DFT results

Crystal  Symmetry  Functional  Height of the empty 4f level above the Fermi level [eV]  Valence of the lanthanide in the Hubbard-I limit
SmPd₂As₂  I4/mmm  the Hubbard-I limit (on PBEsol, with multiplets scaled to measurement)  0.59  3
SmCu2In  Fm-3m  the Hubbard-I limit (on PBEsol, with multiplets scaled to measurement)  1.53  3
Sm₃Bi  Pm3̄m  the Hubbard-I limit (on PBEsol, with multiplets scaled to measurement)  0.50  3
Sm₅Bi₃  P6₃/mcm  the Hubbard-I limit (on PBEsol, with multiplets scaled to measurement)  0.40  3